First-principles data

Q: What does r2SCAN meta-GGA give for TaPd (P4/nmm, #129) (+3% equibiaxial strain in (001), other strain components zero)?
A: The theoretical VBM–CBM gap is 0.0 eV.

Q: What does r2SCAN meta-GGA give for Al3As2Sb (Immm, #71)?
A: The theoretical VBM–CBM gap is 0.0 eV.

Task: estimate the DFT (PBEsol) result for In5GaAl2N4P4 (Pm, #6).
Answer: theoretical VBM–CBM gap 0.0 eV

Task: estimate the r2SCAN meta-GGA result for Hf3ZrSb2As2 (P-3m1, #164) (biaxial ε∥ = +1.5%, (10-10) plane).
Answer: theoretical VBM–CBM gap 0.0 eV

Task: estimate the DFT (PBEsol) result for Ca8Co (Fm-3m, #225) (+1.5% strain along the [110] axis, no transverse cell relaxation).
Answer: theoretical VBM–CBM gap 0.0 eV

Q: What does mBJ give for HgGaCl4 (P-1, #2) (+2.4% [100] uniaxial strain)?
A: The theoretical VBM–CBM gap is 3.7 eV.

Q: What does B3LYP give for AlNbO4 (P2/c, #13)?
A: The theoretical VBM–CBM gap is 5.1 eV.

Q: What does HSE06+D3(BJ) give for C8H6Te2 (P21/c)?
A: The theoretical VBM–CBM gap is 2.6 eV.

Task: estimate the HSEsol result for RbVBr6 (F-43m, #216).
Answer: theoretical VBM–CBM gap 1.3 eV

Q: What does HSE06 hybrid DFT give for PdAu2Zn2 (R-3m)?
A: The theoretical VBM–CBM gap is 0.0 eV.

Q: What does SCAN give for NbGeO4 (Cmmm, #65)?
A: The theoretical VBM–CBM gap is 0.0 eV.

Experiment gives Cu3PSe4 (Pmn21) an optical gap of 1.4 eV (at room temperature, by diffuse reflectance, on a powder).
Task: estimate the evGW0@r2SCAN result for Cu3PSe4 (Pmn21, #31) (remark: doubtful: the result may owe much to the strain of another method's geometry).
Answer: theoretical VBM–CBM gap 0.7 eV

Task: estimate the r2SCAN meta-GGA result for Au9CuAg2 (Cmmm, #65) (at a pressure of 8 GPa).
Answer: theoretical VBM–CBM gap 0.0 eV

Experimentally, TiO2 (P42/mnm) has a band gap of 3.1 eV (rutile).
Q: What does GW (G₀W₀@HSE06) give for rutile TiO2 (P42/mnm)?
A: The theoretical VBM–CBM gap is 3.6 eV.

Q: What does DFT-LDA give for CuNi2AuIn2 (Cmmm, #65) (+3% [001] uniaxial strain)?
A: The theoretical VBM–CBM gap is 0.0 eV.

Task: estimate the HSEsol result for K2CaZrSe4 (P2/m, #10).
Answer: theoretical VBM–CBM gap 1.5 eV